DFT results

Calculations on ZrW$_{2}$Si$_{6}$ (C222) with PET-MAD-S 1.6 (machine-learned potential) yield a V/N of 14.2 Å3/atom. Calculations on Na$_{2}$AcYTe$_{3}$S (Pm) with DFT (PBEsol) yield a hole effective mass (harmonic mean over directions) of 0.434 mₑ, a G$_{Hill}$ of 15.75 GPa, an isotropic Young's modulus in the Voigt–Reuss–Hill (VRH) scheme of 39.02 GPa, a highest zone-center phonon frequency of the computed cell of 216.9 cm⁻¹, a ΔH$_{mix}$ relative to Na$_{2}$AcYS$_{4}$ (P2/m) and Na$_{2}$AcYTe$_{4}$ (P2/m) of 32.43 meV per atom and an isotropic Poisson ratio (VRH) of 0.238. With DFT (PBEsol), we obtain for fluorite-type strontium dichloride (-4.5% biaxial strain in the (001) plane, other dimensions held) a calculated band gap of 5.10 eV. In the lab, unstrained SrCl2 (Fm-3m) shows a band gap of 7.5 eV (Cl K and L2). Calculations on Sc$_{2}$HfInC (P4/mmm) with OFR2 yield a formation energy from the elements of -0.73 eV/atom.